First-principles data

Calculations on rhombohedral barium titanate (biaxially strained by +3% in the (0001) plane, cell otherwise fixed) with WC yield an energy relative to the unstrained cell of 22.22 meV/atom and a mean in-plane stress, positive in tension of 8.421 GPa. Calculations on C1 Nb1 Si1 V1 (R3m) (fixed TaNbCSi cell) with LAK yield a density of states within about 0.2 eV of the Fermi level of 0.842 states/eV per atom and a mean Fermi velocity of 3.650 10⁵ m/s. With revPBE+D3(BJ), we obtain for Cd2 Pb1 S1 Se2 (I-4m2) a volume of 30.8 Å³ per atom. With PBEsol, we obtain for Ba1 Bi1 I8 La1 (C2) a volume of 37.7 Å³ per atom. With PBE, we obtain for Au1 Cu1 Sn2 (Pnnm) (+1.5% biaxial strain parallel to (100)) a volume of 22.1 Å³ per atom. With PBE+U, we obtain for K1 O4 Te1 V1 (P6_3) a formation energy of -1.86 eV per atom. Calculations on Ni2 Si2 Y1 (I4/mmm) (+1.6% [100] uniaxial strain) with PBEsol yield a lattice constant c of 9.404 Å, a density of 5.928 g/cm³, a mean distance to the nearest neighbour of 2.430 Å, a shortest distance from Y to its first shell of neighbours of 3.044 Å, a longest distance from Y to its first shell of neighbours of 3.093 Å and a mean transverse strain of -0.399 %. Experiment gives unstrained Ni2 Si2 Y1 (I4/mmm) a = 3.963, c = 9.544 Å (powder X-ray diffraction). Calculations on Ag3 Au1 Cu2 Sn2 (Amm2) (biaxially strained by -2.25% in the (001) plane, cell otherwise fixed) with PBEsol yield a mean distance to the nearest neighbour of 2.748 Å, a shortest distance from Cu to its first shell of neighbours of 2.674 Å and a longest distance from Cu to its first shell of neighbours of 3.112 Å.